Computed values

[r²SCAN+rVV10] CuTe (Cmcm, no. 63): formation energy per atom = -0.06 eV/atom [experimental value: CuTe (Pmmn): formation enthalpy -23.19 kJ/mol (powder, 298 K, high-speed emf)]
[DFT (r2SCAN)] CaGa3Mg (I-4m2, no. 119): formation energy per atom = -0.44 eV/atom
[DFT (PBEsol)] IrSnTh (P-62m, no. 189): formation energy per atom = -0.89 eV/atom
[r²SCAN+rVV10] La4Sn3Sb8 (Amm2): formation energy per atom = -0.85 eV/atom